Computed values

PBE0@PBE gives perovskite KTaO3 (biaxially strained by +1.6% in the (001) plane, cell otherwise fixed) a theoretical bandgap energy of 4.48 eV. Experiment gives unstrained KTaO3 (cubic perovskite, Pm-3m) a band gap of 3.57 eV (electroreflectance). GW (G0W0 from PBE) predicts that InGaO3 (space group R-3) (biaxial ε_∥ = +2.4%, (0001) plane) has a theoretical bandgap energy of 2.60 eV. As measured, unstrained InGaO3 (β-Ga2O3 type, C2/m) has a band gap of 3.3 eV (approximate). PBE+D3(BJ) gives ordered Ga0.5Al0.5P0.5Sb0.5 (space group P3m1) a theoretical bandgap energy of 0.00 eV. GW (G0W0 from PBE) predicts that GeSi5 (space group I-4m2) (at 2 GPa) has a theoretical bandgap energy of 0.99 eV. PBE0 gives zinc-blende GaP a theoretical bandgap energy of 2.98 eV. Experiment gives it a band gap of 2.26 eV (300 K). DFT-PBE predicts that Ca3ZnO4 (space group R-3m) has a theoretical bandgap energy of 3.00 eV. DFT-PBEsol predicts that In4AlBN6 (space group P3m1) (remark: doubtful: the gap is so narrow that the bands may be crossed or inverted) has a theoretical bandgap energy of 0.13 eV. HSE06+D3(BJ)-ATM gives ordered Cd0.5Zn0.5Se0.5Te0.5 (space group R3m) (biaxial ε_∥ = -3.6%, (10-10) plane) a theoretical bandgap energy of 1.50 eV. DFT (LDA) gives ordered Hf0.5Zr0.5N (space group P-3m1) (+1.5% [11-20] uniaxial strain) a theoretical bandgap energy of 0.00 eV. DFT-PBEsol predicts that SiSn (space group Imm2) (+2% uniaxial strain along [100], other dimensions held) has a theoretical bandgap energy of 0.00 eV. DFT-HSE06 gives ordered Hf0.25Ti0.75O2 (space group I-42m) a theoretical bandgap energy of 4.01 eV. DFT (LDA) predicts that Nb2CAl MAX phase has a theoretical bandgap energy of 0.00 eV. In experiments on it, the band gap is 0 eV (a metal, no gap). DFT-PBE predicts that ordered CdScAl0.5Ga0.5O4 (space group Pm) (lattice parameters set to Mg2Sc2AlGaO8 values) has a theoretical bandgap energy of 2.56 eV. PBE+D3(BJ) predicts that Ba2Si (space group Pnma) has a theoretical bandgap energy of 0.00 eV. LAK predicts that TiNbSi4 (space group Pmma) has a theoretical bandgap energy of 0.00 eV. DFT-r2SCAN predicts that a freestanding sheet of ordered Hf0.5Zr0.5SnSe4 (lattice parameters set to HfZrSn2S8 values) has a theoretical bandgap energy of 0.74 eV.